First-principles data

[DFT (LDA)] Mn2HfTiO6 in R3, rhombohedral (remark: doubtful): conduction-band effective mass = 1.37 m_e
[DFT-PBE] Ag2AlBZrO6 in R3m, rhombohedral (remark: doubtful): orientationally averaged effective hole mass (harmonic average) = 3.284 m_e
[DFT-PBE] In4AlGa3P6As2 in Pm, monoclinic, (001) biaxial strain, ε = -1.6%: E_strain = 5.607 meV atom⁻¹, average in-plane stress (σxx + σyy)/2 (tensile > 0) = -2.313 GPa
[SevenNet-l3i5 (machine-learned potential)] GaAl2BAs4 in Cm, monoclinic: lowest optical-branch frequency at the BZ center (negative for an imaginary mode) = 71.83 cm^-1
[PBE+D2] CdI2-type ZrSe2, at the lattice parameters of SnSe2: computed smallest valence-to-conduction band gap at the same k-point = 0.801 eV [experimental value: unstrained ZrSe2 (P-3m1): smallest direct gap 1.61 eV]
[DFT-r2SCAN] NbTe4 in P4/mcc, tetragonal: VRH shear modulus G = 24.04 GPa, VRH-averaged elastic modulus E = 59.61 GPa, elastic stiffness coefficient c11 = 85.29 GPa, elastic stiffness coefficient c12 = 17.27 GPa, elastic stiffness coefficient c13 = 11.35 GPa, elastic stiffness coefficient c33 = 93.25 GPa
[GW (G0W0 from PBEsol)] In2GaP3 in Imm2, +1.5% uniaxial strain along [100]: computed band-gap energy = 1.62 eV
[DFT-PBE] Sc2InGaO6 in R3, rhombohedral (remark: doubtful): orientationally averaged effective hole mass (harmonic average) = 1.496 m_e